Calculated properties

| crystal | symmetry | case | method | remark | result | experiment |
|---|---|---|---|---|---|---|
| Nb3Pd4Si4 | Immm, no. 71 | lattice fixed to that of Zr3Pd4Si4 | HSE06 hybrid DFT | - | electronic density of states near the Fermi level (within about 0.4 eV) 0.419 states/eV per atom | - |
| AlCo3Ti2 | P4/mmm, no. 123 | - | r2SCAN meta-GGA | - | formation energy from the elements -0.50 eV per atom | - |
| Nb5Ag3 | Cmm2 | - | MS0 | doubtful: it includes the strain energy of another functional's geometry | formation energy from the elements 0.08 eV per atom | - |
| CHfO8Si2 | P3, no. 143 | - | r2SCAN meta-GGA | - | calculated min. direct gap 5.425 eV | - |
| Na3AlF6 (trisodium hexafluoroaluminate) | I4/mmm, no. 139 | under 10 GPa pressure | DFT-LDA | - | atomic volume 11.7 A^3/atom | Na3AlF6 (P21/c) at ambient pressure: volume 11.72 Å³/atom (diffraction) |
| Rb4CsH5 | R-3m | - | DFT (PBEsol) | - | calculated min. direct gap 2.453 eV | - |
| C7Cl5N | Pc | - | HSEsol | doubtful | average electron effective mass 3.12 m₀ | - |
| ErV2 | P6/mmm | - | DFT (PBEsol) | without LO-TO splitting | highest optical phonon frequency at Γ 198 cm-1 | - |
| CoCr2Se4 | C2/m, no. 12 | - | DFT (PBEsol) | - | calculated VBM–CBM gap 0.00 eV | - |
| R-phase bismuth iron oxide | - | (11-20)-plane biaxial strain: -2% | DFT (PBEsol) | - | largest atomic spin magnetic moment 3.477 μ_B; ΔE vs. the undeformed cell 4.948 meV atom⁻¹; avg. in-plane stress (+ = tension) -3.360 GPa | unstrained BiFeO3 (perovskite, R3c): ordered moment 3.7 μB (for Fe, neutron diffraction) |
| Ru8Si | I4/mmm, no. 139 | uniaxial strain ∥ [110]: +1.2% | HSE06 hybrid DFT | - | calculated VBM–CBM gap 0.00 eV | - |
| Ag3LaYZn | Cm, no. 8 | - | r2SCAN meta-GGA | - | formation energy from the elements -0.33 eV per atom | - |
| Ir7Ti2 | Fmmm, no. 69 | - | SevenNet-l3i5 (machine-learned potential) | - | formation energy from the elements -0.31 eV per atom | - |
| La2MgS6Si | R-3, no. 148 | - | rSCAN | - | calculated VBM–CBM gap 1.61 eV | - |
| PbS3Zn2 | P3m1, no. 156 | - | HSE06 hybrid DFT | - | formation energy from the elements -0.68 eV per atom | - |
| WPd3 | Pm-3n | - | EAM (force field) | - | G_VRH 36.58 GPa; Young's modulus (Voigt–Reuss–Hill average) 103.3 GPa; elastic constant C11 318.9 GPa; elastic constant C12 132.6 GPa; elastic constant C44 17.22 GPa; Poisson's ratio from the Hill-averaged bulk and shear moduli 0.412 | - |
| YCo5 | P6/mmm | - | r²SCAN+rVV10 | doubtful: the cells may be in different spin or electronic states, so their differences needn't come from the stated change | net spin moment 1.29 μB/atom | saturation moment per atom 1.37 μB (CaCu5 type, 1.4 K) |
| Al2LaLi3 | P6/mmm, no. 191 | +1% strain along [11-20], no Poisson relaxation | DFT (PBEsol) | doubtful: the cells may differ in a second way, such as a distortion that only some of them made, so their differences needn't come from the stated change | electronic density of states near the Fermi level (within about 0.2 eV) 0.730 states/eV per atom | - |
| CsBrF6 (cesium hexafluorobromate(V)) | R-3m, no. 166 | uniaxial strain ∥ [0001]: -3% | r2SCAN meta-GGA | - | average electron effective mass 2.04 m₀ | - |
| YPtSiGe | Cmcm | - | DFT (PBEsol) | - | electronic density of states near the Fermi level (within about 0.4 eV) 0.299 states/eV per atom; energy relative to the C2/m ordering -51.19 meV atom⁻¹ | - |
| TaV2Mo2Si10 | I4/mmm | - | MACE-MPA-0 (machine-learned potential) | - | formation energy from the elements -0.47 eV per atom | - |
| CoInNi4 | Pm, no. 6 | - | r2SCAN meta-GGA | - | atomic volume 12.2 A^3/atom | - |
| SSeSnZn | P3m1, no. 156 | (0001)-plane biaxial strain: +2% | evGW0@r²SCAN | - | calculated min. direct gap 1.607 eV | - |
| BaCoSn3 | I4mm, no. 107 | - | DFT (PBEsol) | - | atomic volume 24.5 A^3/atom | - |
| HfNW2 | P4/nmm, no. 129 | lattice fixed to that of HfTa2N | r2SCAN meta-GGA | - | calculated VBM–CBM gap 0.00 eV | - |
| LaLiS2 | R-3m, no. 166 | - | HSE06 hybrid DFT | - | average electron effective mass 0.49 m₀ | - |
| La2Zr2O7 (lanthanum zirconium oxide) | C2/m, no. 12 | (001)-plane biaxial strain: -1.5% | HSE06 hybrid DFT | - | calculated VBM–CBM gap 5.75 eV | - |
| Mn4Sb3Sn | P-6m2, no. 187 | spin spiral, turn angle 120° | DFT (PBEsol) | - | mean NN distance 2.666 Å | - |
| Pu (plutonium) | P6_3/m, no. 176 | - | DFT (PBEsol) | doubtful | electronic density of states near the Fermi level (within about 0.4 eV) 2.975 states/eV per atom; spin polarization around the Fermi energy 46.95 %; largest atomic spin magnetic moment 3.118 μ_B | - |
| GeLaRuSi | P2_1/m, no. 11 | - | r2SCAN meta-GGA | - | bulk modulus B_0 119 GPa | - |
| IrPbRhSc3 | P4mm, no. 99 | - | r2SCAN meta-GGA | - | atomic volume 19.4 A^3/atom | - |
| Mn7Ru | I4/mmm, no. 139 | - | LDA (VWN) | not the ground state; doubtful | calculated VBM–CBM gap 0.00 eV | - |